Simulation summary

compound, space group, experimental value, method, speed of sound for longitudinal waves [km/s], transverse acoustic velocity [km/s], Debye temperature θD [K]
Pt, -, "longitudinal speed of sound = 3.96 km/s (polycrystal, 293 K), transverse speed of sound = 1730 m/s, or 1.73 km/s (293 K), Debye temperature = 234 K (0 K)", DFT (PBE), 3.91, 1.58, 212
Tl, P63/mmc, "longitudinal speed of sound = 1630 m/s (hcp), transverse speed of sound = 0.48 km/s, Debye temperature = 78.5 K (calorimetric, low-temperature limit)", OFR2, 1.92, 0.726, 77.7
beta-FeSe, P4/nmm, "Debye temperature = 210 K (calorimetric, specific heat)", DFT (PBE), 2.30, 1.44, 78.2
skutterudite EuRu4Sb12, -, "Debye temperature = 262 K (filled skutterudite, single crystal, calorimetric, fitted together with an Einstein mode)", r²SCAN+D4, 4.58, 2.51, 288